Computed values

compound & space group & case & experimental value & functional & remark & result \\
\hline
C2H7N3S2 & P-1, No. 2 & - & - & r2SCAN+D3(BJ) & - & energy of formation -0.03 eV per atom \\
TaNbW2Co8 & P3m1 & -4.5% uniaxial strain along [1-100] & - & DFT-r2SCAN & - & lattice constant a 4.535 Å; lattice constant c 7.737 Å; density 13.03 g/cm³; mean distance to the nearest neighbour 2.378 Å; shortest distance from Ta to its first shell of neighbours 2.550 Å; longest distance from Ta to its first shell of neighbours 2.895 Å \\
Ni5Si (nickel silicide) & Pmmn, No. 59 & antiferromagnetic order between adjacent (100) planes & - & MS-PBEl & - & net moment 0.00 μB per atom \\
NiCu6 & C2/m & - & - & GFN1-xTB (tight binding) & - & volume 13.7 Å³ per atom \\
CsSrCO3F & P-6m2, No. 187 & -3% isotropic strain within the (11-20) plane & - & PET-OMat-S (machine-learned potential) & - & energy relative to the unstrained cell 8.724 meV/atom; mean in-plane stress, positive in tension -2.697 GPa \\
Ga4P3Bi & I-42m, No. 121 & - & - & DFT-r2SCAN & - & volume 22.7 Å³ per atom \\
PbGe3 (lead germanide) & I-42d, No. 122 & - & - & DFT-HSE06 & doubtful: it includes the strain energy of another functional's geometry & energy of formation 0.16 eV per atom \\
intermetallic WMoRuCo & Pmm2, No. 25 & - & - & DFT-r2SCAN & - & energy of formation 0.18 eV per atom \\
intermetallic PtNi7 & P-6m2, No. 187 & +2.4% isotropic strain within the (0001) plane & - & MS-B86bl & - & net moment 0.71 μB per atom \\
SrIrNi & Imma & -1.6% uniaxial strain along [100] & - & PBEsol+DMFT & - & calculated band gap 0.00 eV \\
MgCdY6In4 & P4/mmm & - & - & HSE12 & - & density of states within about 0.4 eV of the Fermi level 0.425 states/eV per atom \\
As2O3 (diarsenic trioxide) & P21/m, No. 11 & - & - & rev-vdW-DF2 & doubtful & mean electron mass 1.94 electron masses \\
VFe2C & Pna21 & -0.75% uniaxial strain along [100] & - & DFT-PBEsol & - & longest distance from C to its first shell of neighbours 2.399 Å; mean transverse strain 0.276 % \\
CBr2OS & P21/c & on the lattice of CCl2OS & - & SevenNet-l3i5+D3(BJ) (machine-learned potential) & doubtful: it relaxed to a cell whose proportions differ from the given one's by over 8% & bulk modulus 12 GPa \\
Mg2SiGe2 & R3m & - & - & DFT-r2SCAN & - & density of states within about 0.2 eV of the Fermi level 0.321 states/eV per atom \\
Be2HgZnTeSe3 & Cm, No. 8 & +1.6% isotropic strain within the (001) plane & - & PET-MAD-S 1.6 (machine-learned potential) & - & energy relative to the unstrained cell 3.597 meV/atom; mean in-plane stress, positive in tension 1.572 GPa \\
intermetallic MnRu2PtNi4 & P4/mmm, No. 123 & - & - & DFT-PBEsol & - & elastic constant C13 200.9 GPa; elastic constant C33 324.3 GPa; elastic constant C44 161.4 GPa; largest spin moment on one atom 2.552 μB; Poisson's ratio (Hill average) 0.301; longitudinal speed of sound in a polycrystal 5.770 km/s \\
YTiTaO6 (yttrium titanium tantalum oxide) & P42nm, No. 102 & - & - & PET-OMat-S (machine-learned potential) & - & lowest optical phonon at the zone centre (negative if imaginary) -47.32 cm⁻¹ \\
Y2CuInO5 & P3m1 & - & - & rev-vdW-DF2 & - & volume 13.9 Å³ per atom \\
TiMnCoPt & Pmmm & - & - & DFT-PBEsol & - & density of states within about 0.2 eV of the Fermi level 0.957 states/eV per atom; mean Fermi velocity 2.888 10⁵ m/s; spin polarisation near the Fermi level -30.32 %; largest spin moment on one atom 2.847 μB; orbital moment of the most magnetic element 0.051 μB; shear modulus (Hill average) 58.02 GPa \\
SrCaTi4O10 (strontium calcium titanium oxide) & P1, No. 1 & -2% isotropic strain within the (100) plane & - & rigid-ion Morse (force field) & - & energy relative to the unstrained cell 7.942 meV/atom; mean in-plane stress, positive in tension -4.964 GPa \\
intermetallic La4Ga3 & R-3, No. 148 & - & - & DFT-PBEsol & - & density of states within about 0.4 eV of the Fermi level 1.005 states/eV per atom; shear modulus (Hill average) 11.50 GPa; Young's modulus (Hill average) 31.98 GPa; elastic constant C11 78.10 GPa; elastic constant C12 34.83 GPa; elastic constant C13 35.61 GPa \\
C40H24S2 & P-1, No. 2 & external pressure of 2 GPa & C40H24S2 (P-1): optical gap = 1.81 eV (film, UV-vis absorption onset) & MN12-SX & - & calculated smallest direct gap 1.034 eV \\
ThCr2Ge2 (thorium chromium germanide) & I4/mmm, No. 139 & external pressure of 7.5 GPa & - & DFT-PBEsol & - & density of states within about 0.2 eV of the Fermi level 0.782 states/eV per atom; largest spin moment on one atom 2.078 μB \\